Q: What does HSE06 give for Pb2TiVS6 (Pmm2) (+0.8% biaxial strain in the (001) plane)?
A: The largest atomic spin magnetic moment is 0.984 μ_B.

Q: What does PBE give for Zr5Co4Ni (P4/mmm)?
A: The largest atomic spin magnetic moment is 1.060 μ_B.

Q: What does HSE06 give for ScBi2FeO6 (R3) (+2% biaxial strain in the (0001) plane)?
A: The largest atomic spin magnetic moment is 4.202 μ_B.

Task: estimate the r2SCAN result for tetragonal Ca4Ga2Mn2O11 (P4/mmm) (remark: not the ground state).
Answer: largest atomic spin magnetic moment 2.382 μ_B

Q: What does r2SCANh give for VMnP2S6 (C2)?
A: The largest atomic spin magnetic moment is 4.385 μ_B.

Q: What does PBE+D2 give for SbInNi2O6 (R3) (+3% biaxial strain in the (0001) plane)?
A: The largest atomic spin magnetic moment is 1.430 μ_B.
In experiments on unstrained SbInNi2O6 (trigonal corundum-related Ni3TeO6 type, R3), the ordered moment is 1.89 μB (for Ni, 1.7 K, neutron powder diffraction).

Q: What does LDA (VWN) give for cubic RbFeF3 (remark: not the ground state)?
A: The largest atomic spin magnetic moment is 3.443 μ_B.
When it is measured, the ordered moment is 4.6 μB (for Fe).

Q: What does PBE+U give for rhombohedral MnZrO3 (R3c)?
A: The largest atomic spin magnetic moment is 4.638 μ_B.

Task: estimate the rev-vdW-DF2 result for monoclinic nickel phosphorus trisulfide (NiPS3) (C2/m) (+1.8% shear, axes [010] and [001]).
Answer: largest atomic spin magnetic moment 1.037 μ_B, strain energy Es 0.235 meV/atom and shear stress component 0.226 GPa
Experimentally, unstrained NiPS3 (monoclinic layered honeycomb, C2/m) has an ordered moment of 1.05 μB (for Ni, quoted from earlier experiment).

Q: What does PBEsol give for tetragonal SrMnSbF (P4/nmm) (uniaxially strained by +3% along [001])?
A: The largest atomic spin magnetic moment is 3.513 μ_B, the strain energy Es is 2.062 meV/atom and the applied uniaxial stress (σ > 0 for tension) is 1.161 GPa.

Q: What does r2SCAN give for LiTi2VF11 (C2/m)?
A: The largest atomic spin magnetic moment is 2.430 μ_B.

Q: What does PBE+U give for hexagonal rubidium nickel chloride (RbNiCl3) (P6_3/mmc)?
A: The largest atomic spin magnetic moment is 1.685 μ_B.
When RbNiCl3 (P63/mmc) is measured, the ordered moment is 1.2 μB (for Ni, neutron diffraction).

Q: What does PBE+U give for Sr5V3Ni2O15 (P-3m1)?
A: The largest atomic spin magnetic moment is 1.680 μ_B.

Q: What does PBEsol give for rhombohedral Sc2TiBiO6 (R3)?
A: The largest atomic spin magnetic moment is 0.681 μ_B.

Q: What does PBEsol give for orthorhombic CoZn2O3 (Cmc2_1) (ferromagnetic)?
A: The largest atomic spin magnetic moment is 2.393 μ_B.

Task: estimate the PBE+U result for orthorhombic ScAgMnO4 (Pmc2_1).
Answer: largest atomic spin magnetic moment 3.320 μ_B

Task: estimate the rSCAN result for VO (I4/mmm) (at 4 GPa).
Answer: largest atomic spin magnetic moment 2.484 μ_B

Q: What does r2SCAN give for orthorhombic Ca3Re2CoO9 (Cmcm)?
A: The largest atomic spin magnetic moment is 2.610 μ_B.

Task: estimate the r2SCAN result for tetragonal RuCoNi (I4mm) (keeping the FeCoNi lattice) (remark: doubtful).
Answer: largest atomic spin magnetic moment 1.646 μ_B

Task: estimate the HSEsol result for VHfZrNbO8 (I-4).
Answer: largest atomic spin magnetic moment 1.849 μ_B

Q: What does r2SCAN give for Sb2FeGaO6 (R3) (-3% biaxial strain in the (0001) plane)?
A: The largest atomic spin magnetic moment is 4.061 μ_B.

Q: What does HSE06 give for orthorhombic Nd2NiO4 (Fmmm) (under an applied pressure of 10 GPa)?
A: The largest atomic spin magnetic moment is 2.864 μ_B.
In the lab, Nd2NiO4 (low-temperature tetragonal (LTT) Ruddlesden-Popper, P42/ncm) at ambient pressure shows an ordered moment of 3.2 μB (powder, for Nd, 1.5 K, earlier experiment).

Task: estimate the r2SCAN result for tetragonal Li4Ni3O3F4 (I4/mmm).
Answer: largest atomic spin magnetic moment 1.610 μ_B

Q: What does HSE03 give for tetragonal Sn2FeNbO6 (P4/mmm)?
A: The largest atomic spin magnetic moment is 4.233 μ_B.

Task: estimate the LDA result for Sr2MnO3Cl (P4/nmm) (spins alternating (100) planes).
Answer: largest atomic spin magnetic moment 3.331 μ_B and energy relative to the FM-initialized state 8.28 meV per Mn atom

Q: What does PBEsol give for La2FeCoO6 (P-1) (+4.5% uniaxial strain along [100], other dimensions held)?
A: The largest atomic spin magnetic moment is 3.581 μ_B, the strain energy Es is 19.24 meV/atom and the applied uniaxial stress (σ > 0 for tension) is 12.02 GPa.

Q: What does PBE+U give for orthorhombic Eu2Pt3Si5 (Ibam)?
A: The largest atomic spin magnetic moment is 6.670 μ_B.

Task: estimate the r2SCAN result for an ultrathin sheet of SnGeRhVTe6.
Answer: largest atomic spin magnetic moment 1.951 μ_B

Task: estimate the LDA result for orthorhombic MgCoO2 (Pmmm) (biaxially strained by -2% in the (100) plane).
Answer: largest atomic spin magnetic moment 2.185 μ_B, strain energy Es 9.604 meV/atom and half-trace of the in-plane stress tensor (compression negative) -8.226 GPa

Q: What does HSE06 give for hexagonal La2Mn2N3Cl3 (P-6m2) (keeping the In2Mn2N3Cl3 lattice)?
A: The largest atomic spin magnetic moment is 3.925 μ_B.

Task: estimate the PBE result for orthorhombic NbMoO5 (Amm2) (biaxially strained by -2.25% in the (001) plane) (remark: doubtful).
Answer: largest atomic spin magnetic moment 0.181 μ_B

Q: What does PBE+U give for monoclinic MnSe2O6 (P2_1/c)?
A: The largest atomic spin magnetic moment is 3.150 μ_B.